{"compound": "PdAu4", "space_group": "C2/m, monoclinic", "method": "r2SCAN", "formation energy [eV per atom]": -0.1}
{"compound": "NaLaTa2O7", "space_group": "I-4m2, tetragonal", "method": "HSE06", "formation energy [eV per atom]": -3.0}
{"compound": "Ir2SnSb", "space_group": "Pmc21", "method": "r²SCAN+rVV10", "formation energy [eV per atom]": -0.3}
{"compound": "Li2HgGeO4", "space_group": "Pmn21", "method": "HSE06", "formation energy [eV per atom]": -1.6}
{"compound": "LaBO3", "space_group": "Pnma, orthorhombic", "method": "HSE06", "formation energy [eV per atom]": -3.2}
{"compound": "Pd6S", "space_group": "P-31c, trigonal", "method": "r2SCAN", "formation energy [eV per atom]": -0.2}
{"compound": "La2Zr2O7", "space_group": "Fd-3m, cubic", "experimental value": "formation enthalpy = -4102 kJ/mol (powder, 298 K, high-temperature oxide melt drop solution calorimetry)", "method": "r2SCAN", "formation energy [eV per atom]": -3.8}
{"compound": "Ti2NbGe2", "space_group": "P4/mbm", "method": "r2SCAN", "formation energy [eV per atom]": -0.7}